DFT (PBE) predicts that a neutral H interstitial in YSc2Al2N5 [C2/m, #12] (30-atom cell) has a largest host-atom relaxation distance of 0.172 Å.

DFT (LDA) gives the (11-20) face of AlBN2 [R3m, #160] (5.7 Å film) a conduction band minimum below the vacuum level of 2.94 eV.

PW91 gives the neutral In vacancy (4-fold site) in a sheet of In2GaSe4 (28-atom cell, from the pure elements) (remark: doubtful: it includes the strain energy of another functional's geometry) a formation enthalpy of -0.49 eV.

DFT (r2SCAN) predicts that As on the Te site (6-fold site) in a sheet of Sb2SeTe2 (7.14% As) (remark: doubtful) has a work function φ of 5.48 eV.

DFT (PBEsol) predicts that a neutral As vacancy (site 4 of 5) in Al6PAs5 [P3m1] (48-atom cell) has an avg. 1NN radial relaxation around the defect (+ outward, − inward) of -0.250 Å and a largest host-atom relaxation distance of 0.537 Å.

PBE+D3(BJ) gives a 2D sheet of 3R-tungsten disulfide (3 layers) a mean nearest-neighbour (NN) spacing of 2.409 Å, a geometric thickness (center to center of the outermost atoms) of 15.27 Å and a mean layer spacing of 6.058 Å.

DFT (LDA) gives the (100) face of HPbOBr [Pnma, #62] (10.9 Å film) an ionisation energy of 6.82 eV.

DFT (PBEsol) predicts that a (11-20) thin film of potassium bismuth sulfide (about 10 Å thick, with Ag for the outermost K) has a mean nearest-neighbour (NN) spacing of 2.682 Å, a geometric thickness (center to center of the outermost atoms) of 7.990 Å and a nearest-neighbor distance between a substituted site and the rest of the film of 2.515 Å.

GLLB-SC predicts that the (010) face of ordered Cd0.5Zn0.5Se [Cm, #8] (4.1 Å film) has a calculated bandgap energy of 4.19 eV. Measurements on bulk Cd0.5Zn0.5Se (alloy, F-43m) find a band gap of 2.1 eV (experimental value quoted from Adachi's 2009 compilation).

SevenNet-l3i5+D3(BJ) (machine-learned potential) gives the neutral Ga vacancy (site 1 of 2) in InGaAlN3 [P3m1, #156] (36-atom cell, from the pure elements) a formation enthalpy of 7.43 eV.

DFT (PBE) predicts that the (010) face of titanium monosilicide [Cmmm, #65] (10.5 Å film) has a work function φ of 3.65 eV.

LAK predicts that the neutral Ge vacancy (next to 2 Ge and 2 Si) in Ge7Si5 [P1, #1] (36-atom cell, Ge-rich) (remark: doubtful: it includes the strain energy of another functional's geometry) has a formation enthalpy of 3.77 eV.

DFT (r2SCAN) predicts that the (100) face of trirutile MgBi2O6 (7.3 Å film) has a surface energy per unit area of 1.14 J m⁻².

DFT (r2SCAN) predicts that InBiSb2Se2Te4 [Pm] (remark: doubtful: it includes the strain energy of another functional's geometry) has a ΔH_f of -0.28 eV/atom.

DFT (LDA) gives a 2D sheet of 1T-hafnium diselenide [P-3m1, #164] (3 layers) a conduction band minimum below the vacuum level of 5.35 eV.

r2SCAN+D3(BJ) gives ordered MoS0.25SeTe0.75 [P3m1, #156] a lattice parameter along the a axis of 3.369 Å and a unit-cell edge length c of 26.69 Å.

DFT (PBEsol) predicts that the (110) face of RbAuO [I4/mmm, #139] (7.0 Å film) has an ionisation energy of 3.29 eV.

PET-MAD-S 1.6 (machine-learned potential) predicts that Cd substituting for In in InGaAlSb3 [P3m1] (under +1% of biaxial strain in the (0001) plane (on the ordered crystal's own axes), 1 in 4) has a substitutional energy of 0.43 eV.

DFT (PBE) predicts that NbMo [Pm-3m, #221] has an electronic DOS in a window of about ±0.2 eV centered on the Fermi energy of 0.589 states/eV per atom and a mean Fermi velocity ⟨v_F⟩ of 8.328 10⁵ m/s.

DFT (LDA) predicts that the (11-20) face of CuPt-ordered GaP0.5As0.5 [R3m, #160] (5.9 Å film) has an ionisation energy of 5.32 eV.

HSE06@PBE predicts that ordered GaTe0.5Se0.5 [P3m1, #156] has a calculated E_g (direct) of 0.927 eV. Experimentally, GaTe0.5Se0.5 (alloy, monoclinic, C2/m) has a band gap of 1.8 eV (nanostructure, photoluminescence).

BLYP gives D023 Pd3Tl (remark: doubtful) an electronic DOS in a window of about ±0.4 eV centered on the Fermi energy of 0.411 states/eV per atom.

DFT (PBE) predicts that Tl on the Cd site in a sheet of cadmium iodide (1 in 12) has a conduction band minimum below the vacuum level of 5.74 eV.

DFT (LDA) gives a sheet of CaAsTe3 [R-3] (3 layers) an ionisation energy of 5.69 eV.